DFT results

We ran DFT-PBEsol on ScS (space group P-6m2, #187) and found that its e-ph resistivity at 300 K (I ∥ ab) is 49.35 μΩ-cm, its phonon contribution to the c-axis resistivity at 300 K is 71.58 μΩ-cm, its λ is 0.694 and its electronic mean free path ℓ at 300 K is 2.006 nm. Measurements on ScS (Fm-3m) find a resistivity of 20 μΩ cm (300 K). Measurements on ScS (rocksalt, Fm-3m) find an electron–phonon coupling constant of 0.61 (ceramic, by McMillan's formula, specific heat with McMillan formula).
When Sr2Ca2Ru4SiGe3 (space group I4mm, #107) (+2.4% biaxial strain in the (001) plane, other dimensions held) is calculated with MACE-MPA-0 (machine-learned potential), the lowest zone-centre optic mode frequency (negative when imaginary) is 83.55 cm⁻¹.
When CuSnBi (space group F-43m) is calculated with GAM, the lowest zone-centre optic mode frequency (negative when imaginary) is 73.74 cm⁻¹.
When TaVN2 (space group P31m, #157) is calculated with DFT-PBEsol, the lowest zone-centre optic mode frequency (negative when imaginary) is 147.0 cm⁻¹.
When BaMn2Bi2 (space group I4/mmm, #139) is calculated with DFT (r2SCAN), the lattice constant a is 4.510 angstrom, the c is 14.75 angstrom, the density is 7.364 g/cc, the average nearest-neighbor distance ⟨d_NN⟩ is 3.021 angstrom, the minimum first-shell distance around Mn is 2.840 angstrom and the distance from Mn to its farthest first-shell neighbor is 3.189 angstrom. Measurements on it find a = 4.49, c = 14.687 Å (ThCr2Si2-type tetragonal, 300 K, powder XRD).
We ran DFT (r2SCAN) on beta-Sn (space group I41/amd) (-3.6% uniaxial strain along [100]) (remark: without LO-TO splitting) and found that its highest optical phonon frequency at Γ is 126 cm⁻¹. As measured, unstrained Sn (β-Sn, I41/amd) has a highest zone-centre phonon of 132.5 cm⁻¹ (Γ5 mode, neutron scattering).
When MgScNO (space group P4/mmm) (at 12 GPa) is calculated with r²SCANh, the calculated bandgap energy is 1.87 eV.
We ran hybrid DFT (HSE06) on Rb2Mg2AsBi (space group P4mm, #99) and found that its calculated bandgap energy is 1.10 eV.
We ran SCAN+rVV10 on Sn5Ge4Pb3 (space group P3m1, #156) and found that its formation energy from the elements is 0.13 eV atom⁻¹.
We ran r²SCAN+D3(BJ) on ScV3B8 (space group P6/mmm, #191) and found that its formation energy from the elements is -0.86 eV atom⁻¹.
We ran r²SCAN+rVV10 on Mn2Ru4Al3In3 (space group I4/mmm, #139) and found that its volume is 15.1 Å³ per atom.
When Ca4TeO3 (space group Pm-3m, #221) is calculated with DFT-PBEsol, the hole eff. mass (directional harmonic avg.) is 0.447 m0, the VRH shear modulus G is 47.29 GPa, the E_VRH is 115.1 GPa, the highest Gamma-point phonon wavenumber of the calculated cell is 417.8 cm⁻¹, the ν_H is 0.217 and the isotropic aggregate V_P is 6.011 km s⁻¹.
When Hf2S3Se (space group C2/m, #12) is calculated with GW (G₀W₀@PBEsol), the calculated bandgap energy is 1.42 eV.
We ran DFT (r2SCAN) on TaNb3Mo4 (space group Pmmm) and found that its formation energy from the elements is -0.15 eV atom⁻¹.
We ran WC on SnGeSi2O8 (space group Immm, #71) and found that its volume is 9.5 Å³ per atom.
When HfPbSi2CGe3 (space group Cm, #8) is calculated with BEEF-vdW, the volume is 21.6 Å³ per atom.
When α-PbO2 (space group Pbcn) is calculated with PET-OMAD-S+D3(BJ) (machine-learned potential), the lowest zone-centre optic mode frequency (negative when imaginary) is 69.14 cm⁻¹.
When Cd3Zn2Te5 (space group I-4m2) is calculated with DFT (r2SCAN) (remark: without LO-TO splitting), the highest optical phonon frequency at Γ is 183 cm⁻¹.
We ran DFT (r2SCAN) on rock-salt TiN (+2% biaxial strain in the (111) plane) and found that its density of states N(E) averaged over approximately E_F ± 0.2 eV is 0.425 states/eV per atom, its mean Fermi velocity ⟨v_F⟩ is 6.961 10⁵ m/s, its E(ε) − E(0) is 13.62 meV atom⁻¹ and its average in-plane stress (tensile positive) is 11.26 GPa.
When Ti3Si4C7 (space group R3m, #160) is calculated with DFT-PBEsol, the formation energy from the elements is -0.14 eV atom⁻¹.
We ran DFT-PBEsol on SrYScTe4 (space group P2/m, #10) and found that its bulk modulus B_0 is 34 GPa.
When I2Br (space group C2) (+3% uniaxial strain along [010]) is calculated with r²SCAN+D3(BJ), the lattice constant a is 7.007 angstrom, the b is 5.734 angstrom, the c is 12.56 angstrom, the density is 4.516 g/cc, the average nearest-neighbor distance ⟨d_NN⟩ is 2.760 angstrom and the minimum first-shell distance around Br is 2.716 angstrom.
We ran DFT (r2SCAN) on MgLa3O (space group Pm-3m) and found that its formation energy from the elements is -1.32 eV atom⁻¹.
When CaRhP (space group P-6m2, #187) is calculated with PBEsol+DMFT, the largest persistent d-electron local moment in the paramagnet is 0.086 μB, the largest instantaneous d-shell magnetic moment is 1.116 μB and the quasiparticle mass enhancement is 1.079.